La2RuAgC (P4/mmm)
functional: r²SCAN-L
DOS near EF (about ±0.4 eV): 0.530 states/eV per atom

CaAg3Ga3 intermetallic (P2_1/m), (010) slab, 10.9 Å thick film
functional: PBEsol
E_vac − EF: 3.92 eV

Ti2ZrMoSe6S2 (C2)
functional: HSE06
remark: doubtful: it includes the strain energy of another functional's geometry
formation energy referenced to the C2/m phases of Ti2ZrMoSe8 and Ti2ZrMoS8: 1.384 meV atom⁻¹

Zr2PdAl2 intermetallic (P4/mbm), (100) slab, 19.4 Å thick film
functional: LDA
E_vac − EF: 3.71 eV

cubic MgO2
functional: HSEsol
calculated maximum gap around the Fermi energy: 6.603 eV
calculated E_LUMO − E_HOMO: 6.603 eV
expt.: MgO2 (Pa-3): optical gap = 4.41 eV (nanostructure, UV-Vis absorption)

RbKPb2I6 (R3), Te substituting for I (site 1 of 2), 1 in 18
functional: vdW-DF-C09
total magnetization of the cell: 1 μB
highest spin magnetic moment among all atomic sites: 0.817 μB

Ba2Pd6SiP (R-3m), neutral P_i, 30-atom supercell, referenced to the pure elements
functional: PET-MAD-S 1.6 (machine-learned potential)
ΔEf: 0.32 eV

anticotunnite Li2O, Si_Li (4-fold site), 1 of 32 replaced
functional: HSE06
atomic volume change ΔΩ/Ω0: 14.09 %